First-principles data

an optimally tuned hybrid (PBE-based, with a spin-orbit correction) predicts that InBeCuS3 [Cc, monoclinic] has a calculated Eg,dir − Eg,fund (OT hybrid functional) of 0.00 eV.
r2SCAN meta-GGA gives PdP2O6 [Pmna, orthorhombic] a volumetric mass density of 3.59 g/cm3, a formation energy ΔEcp relative to the most competing phases of -44 meV/atom and a crystal binding energy relative to isolated atoms of 4.97 eV per atom.
r2SCAN meta-GGA predicts that IrReV2 [Fm-3m, cubic] has a formation enthalpy of -0.4 eV per atom.
r2SCAN meta-GGA predicts that MnBaAsP [Imm2, orthorhombic] has a net magnetic moment μ of 0.0 μB per atom.
r²SCAN+rVV10 gives TaKSe3 [P63mc, hexagonal] a calculated energy band gap of 0.0 eV.
r²SCAN+rVV10 gives HgAgI3 [Cc, monoclinic] a K0 of 17 GPa.
r2SCAN meta-GGA predicts that Ni4Nb5P4 [I4/m, tetragonal] has a formation enthalpy of -0.9 eV per atom.
r²SCAN+U predicts that Mg4Ni2U2O11 [P4/mmm] has a net magnetic moment μ of 0.0 μB per atom.
r²SCAN+rVV10 predicts that TaCuRb2S4 [C2, monoclinic] has an atomic volume of 27 Å³ per atom. Experimentally, TaCuRb2S4 (Fddd) has a volume of 28.19 Å³/atom (diffraction).
r2SCAN meta-GGA predicts that Ru2ReB5 [P-6m2, hexagonal] has a formation enthalpy of -0.4 eV per atom.
r2SCAN meta-GGA predicts that Li2Mg5Ni3O10 [C2/m] has an atomic volume of 9 Å³ per atom.
GGA-PBE predicts that GaLi3P2 [Ibam, orthorhombic] has a volumetric mass density of 2.51 g/cm3, a formation energy ΔEcp relative to the most competing phases of -18 meV/atom and a crystal binding energy relative to isolated atoms of 3.04 eV per atom. In experiments on GaLi3P2 (fluorite type), the density is 2.48 g/cm³.
r2SCAN meta-GGA predicts that BaRbCl3 [R-3, rhombohedral] has a volumetric mass density of 2.76 g/cm3, a formation energy ΔEcp relative to the most competing phases of 60 meV/atom and a crystal binding energy relative to isolated atoms of 3.94 eV per atom.
r²SCAN+rVV10 predicts that Sn2Hf5S12 [C2/m, monoclinic] has a calculated minimum direct band gap of 1.20 eV.
r2SCAN meta-GGA gives AlCoMnTa [F-43m, cubic] a K0 of 228 GPa.
r2SCAN meta-GGA predicts that Cr5RbTe6Se2 [C2/m, monoclinic] has a formation enthalpy of -0.7 eV per atom.
DFT-LDA gives Sb3O8H [P1, triclinic] a net magnetic moment μ of 0.0 μB per atom.
r2SCAN meta-GGA gives MgBaAsH [P3m1, trigonal] an atomic volume of 23 Å³ per atom.
GGA-PBEsol predicts that OsNaO3 [P21/m, monoclinic] has a formation enthalpy of -1.3 eV per atom.
r²SCAN+rVV10 gives Pb2BaCl6 [P31c, trigonal] a volumetric mass density of 5.32 g/cm3, a formation energy ΔEcp relative to the most competing phases of 8 meV/atom and a crystal binding energy relative to isolated atoms of 3.79 eV per atom.
r2SCAN meta-GGA gives SmHS [P63/mmc, hexagonal] a volumetric mass density of 6.25 g/cm3 and a formation energy ΔEcp relative to the most competing phases of -92 meV/atom.
DD-RSH-CAM with spin-orbit coupling predicts that RhAgCs2Cl6 [Fm-3m, cubic] has a calculated energy band gap of 3.5 eV.
r2SCAN meta-GGA gives PdFe2Si [F-43m, cubic] an atomic volume of 13 Å³ per atom.
r2SCAN meta-GGA gives κ-AlCo3C a volumetric mass density of 6.97 g/cm3, a formation energy ΔEcp relative to the most competing phases of 112 meV/atom, a crystal binding energy relative to isolated atoms of 5.18 eV per atom and a D(EF) of 0.35 per eV per atom.
HSE06 hybrid DFT predicts that Ti2GeO6 [C2, monoclinic] has a calculated minimum direct band gap of 5.61 eV, a volumetric mass density of 2.74 g/cm3 and a formation energy ΔEcp relative to the most competing phases of 51 meV/atom.
r2SCAN meta-GGA gives Bi3Mn4As [P-6m2, hexagonal] (remark: the magnetic order is undecided) a maximum local magnetic moment of 4.05 μB, a net magnetization of 0.00 T, an absolute spin polarisation at the Fermi level of 0.0 % and an E(lowest non-FM order) − E(FM) of -1 meV per magnetic atom.
r²SCAN+U predicts that MoTaMn2O6 [R3, rhombohedral] has a maximum local magnetic moment of 4.15 μB, a net magnetization of 0.00 T and an E(lowest non-FM order) − E(FM) of -68 meV per magnetic atom.
r2SCAN meta-GGA predicts that AlMo4VC4 [P3m1, trigonal] has a net magnetic moment μ of 0.0 μB per atom.
r2SCAN meta-GGA gives Eu2GeS4 [P21, monoclinic] a formation enthalpy of -1.5 eV per atom.
GGA-PBE predicts that NiAs-type palladium monoantimonide has a net magnetic moment μ of 0.0 μB per atom.
r2SCAN meta-GGA predicts that Al8Cu4Ni [R-3m, rhombohedral] has a volumetric mass density of 4.61 g/cm3, a formation energy ΔEcp relative to the most competing phases of 14 meV/atom, a crystal binding energy relative to isolated atoms of 4.06 eV per atom and a D(EF) of 0.19 per eV per atom.
r2SCAN meta-GGA gives FeNa3O2 [Fmmm, orthorhombic] a net magnetic moment μ of 0.0 μB per atom.